Computed values

Within r2SCAN meta-GGA, SrPbF₆ (space group R3̄, no. 148) is found to have a cell length a of 7.157 Å, a c-axis length of 7.305 Å, a density ρ of 6.285 g cm⁻³ and a mean nearest-neighbour distance of 2.160 Å.

Within r²SCAN+rVV10, TiMo₂NbTe₈ (space group Pmm2, no. 25) is found to have a cell length a of 3.627 Å, a cell length b of 13.81 Å, a c-axis length of 6.324 Å, a density ρ of 7.094 g cm⁻³ and a mean nearest-neighbour distance of 2.742 Å.

FeZnPb2O6 (space group R3) (+3% uniaxial strain along [0001]) was studied in r2SCAN meta-GGA, where its cell length a equals 5.425 Å, its c-axis length equals 14.92 Å, its density ρ equals 8.274 g cm⁻³, its mean nearest-neighbour distance equals 1.977 Å, its shortest O nearest-neighbour distance equals 1.869 Å and its longest O bond length in the first coordination shell equals 2.477 Å.

When VPd2 (Immm) is measured, a = 2.75, b = 3.751, c = 8.25 Å (diffraction, on the paper's own axes). Within r2SCAN meta-GGA, VPd₂ (space group Immm, no. 71) (+2% biaxial strain in the (010) plane) is found to have a cell length a of 2.774 Å, a cell length b of 3.667 Å, a c-axis length of 8.420 Å, a density ρ of 10.22 g cm⁻³, a mean nearest-neighbour distance of 2.666 Å and a shortest Pd nearest-neighbour distance of 2.666 Å.